[optB88-vdW] hcp Au [P63/mmc], -0.5% (11-20) biaxial strain: average volume per atom = 18 Å³ per atom [experiment: unstrained Au (P63/mmc): volume 17.77 Å³/atom (diffraction)]
[PBEsol] ScV2N2Br [P-6m2], uniaxial strain ∥ [1-100]: +1.5%: average volume per atom = 13 Å³ per atom
[PET-OMAD-S (machine-learned potential)] Y2ScInN4 (yttrium scandium indium nitride) [Cm], uniaxial strain ∥ [100]: -2.25%: total energy per atom referenced to zero strain = 5.878 meV per atom, longitudinal stress in uniaxial tension (+) or compression (−) = -6.394 GPa
[PBE] FeNiB2 (iron nickel boride) [I-4m2], biaxially strained by -3.6% in the (001) plane, cell otherwise fixed: net spin moment = 0.3 μ_B/atom
[PBE] Ga5AlP4As2 [P3m1], uniaxial strain ∥ [11-20]: +1.6%: a = 3.950 Å, c-axis lattice parameter = 19.60 Å, mass per unit volume = 4.030 g/cc, ⟨dNN⟩ = 2.376 Å, shortest Al–neighbor distance in the first coordination shell = 2.421 Å, longest Al–neighbour distance in the first coordination sphere = 2.533 Å
[PET-OMat-S (machine-learned potential)] L12 TiZn3 (remark: without LO-TO splitting): top zone-centre optical mode = 251 cm⁻¹
[PBEsol] Ta5NbC6 (tantalum niobium carbide) [Pmmm], biaxially strained by +1.5% in the (001) plane, cell otherwise fixed: ⟨dNN⟩ = 2.233 Å, shortest Ta–neighbor distance in the first coordination shell = 2.227 Å, longest Ta–neighbour distance in the first coordination sphere = 2.255 Å
[PBE+U] MnB4O7 [Pmn21]: net spin moment = 0.4 μ_B/atom
[vdW-DF-cx] tetragonal perovskite BaTiO3, uniaxial strain ∥ [001]: +1% (remark: doubtful): direction-averaged hole mass mh (harmonic mean) = 1.166 m_0
[SevenNet-l3i5 (machine-learned potential)] NbFeSb (niobium iron antimonide) [F-43m]: K0 = 173 GPa
[r²SCAN+D3(BJ)] LaYAl2O6 (lanthanum yttrium aluminum oxide) [R32], uniaxial strain ∥ [11-20]: +3.6%: average volume per atom = 11 Å³ per atom
[LDA] Ca2HgH6 [I4/mmm]: electronic DOS in a window of about ±0.2 eV centered on the Fermi energy = 0.071 states/eV per atom